Simulation summary

Q: What does DFT-HSE06 give for Ca(NH3)(H5BN)2 (space group P21/c)?
A: The calculated direct gap Eg^dir is 6.12 eV and the calculated band-gap energy (incl. SOC) is 6.04 eV.

Task: estimate the DFT-HSE06 result for Li4MnFeO6 (space group C2).
Answer: calculated direct gap Eg^dir 1.91 eV

Task: estimate the DFT-HSE06 result for ZnInBr3 (space group P1).
Answer: calculated direct gap Eg^dir 3.74 eV and calculated band-gap energy (incl. SOC) 3.63 eV

Task: estimate the DFT-HSE06 result for ZnHfF6 (space group R-3).
Answer: calculated direct gap Eg^dir 9.17 eV, calculated band-gap energy (incl. SOC) 8.65 eV and calculated Eg^dir (with SOC) 9.16 eV

Q: What does DFT-r2SCAN give for BiCdO3 (space group R3)?
A: The calculated direct gap Eg^dir is 1.63 eV and the calculated band-gap energy (incl. SOC) is 1.15 eV.

Task: estimate the DFT-HSE06 result for CsMgSbS3 (space group P21/m).
Answer: calculated direct gap Eg^dir 2.56 eV, calculated band-gap energy (incl. SOC) 2.26 eV and calculated Eg^dir (with SOC) 2.50 eV

Q: What does DFT-HSE06 give for FrPaTe3 (space group Pm-3m)?
A: The calculated direct gap Eg^dir is 0.91 eV, the calculated band-gap energy (incl. SOC) is 0.48 eV and the calculated Eg^dir (with SOC) is 0.48 eV.

Task: estimate the DFT-HSE06 result for Bi10Mo3O24 (space group C2).
Answer: calculated direct gap Eg^dir 3.82 eV, calculated band-gap energy (incl. SOC) 3.66 eV and calculated Eg^dir (with SOC) 3.66 eV

Task: estimate the DFT-HSE06 result for Rb2Ni2US4 (space group C2/m).
Answer: calculated direct gap Eg^dir 1.47 eV

Q: What does DFT-HSE06 give for C7H12Cl2O (space group P-1)?
A: The calculated direct gap Eg^dir is 5.54 eV and the calculated band-gap energy (incl. SOC) is 5.49 eV.

Task: estimate the DFT-HSE06 result for Li3Mg2ReO6 (space group C2/m).
Answer: calculated direct gap Eg^dir 1.80 eV

Q: What does r2SCAN+rVV10 give for K3Nd2SmSe6 (space group C2/m) (remark: 4f levels left out)?
A: The calculated direct gap Eg^dir is 2.57 eV.

Task: estimate the DFT-HSE06 result for RbCoRuCl6 (space group C2).
Answer: calculated direct gap Eg^dir 2.11 eV

Task: estimate the DFT-HSE06 result for K5CrCl8 (space group Cmmm).
Answer: calculated direct gap Eg^dir 4.34 eV

Task: estimate the DFT-HSE06 result for K2SrCd2S4 (space group C2/m).
Answer: calculated direct gap Eg^dir 2.62 eV and calculated band-gap energy (incl. SOC) 2.62 eV

Q: What does DFT-r2SCAN give for CdPuO4(OH)2 (space group P1)?
A: The calculated direct gap Eg^dir is 0.76 eV and the calculated band-gap energy (incl. SOC) is 0.58 eV.

Q: What does DFT-HSE06 give for RaLu2F8 (space group C2/m)?
A: The calculated direct gap Eg^dir is 9.35 eV, the calculated band-gap energy (incl. SOC) is 9.17 eV and the calculated Eg^dir (with SOC) is 9.33 eV.

Q: What does DFT-HSE06 give for Sr2NbVO6 (space group I4/m)?
A: The calculated direct gap Eg^dir is 1.80 eV.

Task: estimate the DFT-HSE06 result for CsSnBi (space group P63mc).
Answer: calculated direct gap Eg^dir 0.32 eV, calculated band-gap energy (incl. SOC) 0.15 eV and calculated Eg^dir (with SOC) 0.19 eV

Task: estimate the DFT-HSE06 result for Gd2(BO3)F3 (space group P21/c).
Answer: calculated direct gap Eg^dir 7.39 eV

Task: estimate the DFT-HSE06 result for TlPb2NpBr8 (space group P2/m).
Answer: calculated direct gap Eg^dir 3.16 eV

Q: What does DFT-HSE06 give for Tl3Pb2TaS6 (space group C2/m)?
A: The calculated direct gap Eg^dir is 1.61 eV, the calculated band-gap energy (incl. SOC) is 1.39 eV and the calculated Eg^dir (with SOC) is 1.45 eV.

Q: What does DFT-HSE06 give for CoHfCl6 (space group C2/c)?
A: The calculated direct gap Eg^dir is 4.36 eV and the calculated band-gap energy (incl. SOC) is 4.32 eV.

Q: What does DFT-HSE06 give for CsKPdF6 (space group P3m1)?
A: The calculated direct gap Eg^dir is 4.57 eV and the calculated band-gap energy (incl. SOC) is 4.51 eV.

Q: What does DFT-HSE06 give for phosphorus (space group C2/m)?
A: The calculated direct gap Eg^dir is 3.74 eV and the calculated band-gap energy (incl. SOC) is 3.37 eV.
In the lab, P (black phosphorus (orthorhombic, layered), Cmce) shows a band gap of 0.28 eV (12 K, FTIR reflectivity). In the lab, P (black phosphorus, Cmce) shows a band gap of 0.36 eV (powder, microwave conductivity).

Q: What does DFT-HSE06 give for rubidium hexabromostannate (space group I4/m)?
A: The calculated direct gap Eg^dir is 2.29 eV, the calculated band-gap energy (incl. SOC) is 2.18 eV and the calculated Eg^dir (with SOC) is 2.18 eV.

Q: What does DFT-HSE06 give for CsK4AgP2 (space group P63/mmc)?
A: The calculated direct gap Eg^dir is 1.29 eV and the calculated band-gap energy (incl. SOC) is 1.25 eV.

Task: estimate the DFT-HSE06 result for Tl2HoErSe4 (space group P2/m) (remark: 4f levels left out).
Answer: calculated direct gap Eg^dir 1.84 eV, calculated band-gap energy (incl. SOC) 1.51 eV and calculated Eg^dir (with SOC) 1.78 eV

Task: estimate the DFT-HSE06 result for NaInPaCl6 (space group P-31c).
Answer: calculated direct gap Eg^dir 3.41 eV

Q: What does DFT-HSE06 give for C4H16Ga2MnN4S4 (space group C2/c)?
A: The calculated direct gap Eg^dir is 4.16 eV.

Q: What does DFT-HSE06 give for SrZnIrO5 (space group C2/c)?
A: The calculated direct gap Eg^dir is 1.62 eV.

Task: estimate the DFT-HSE06 result for samarium phosphate (space group P21/c) (remark: 4f levels left out).
Answer: calculated direct gap Eg^dir 7.64 eV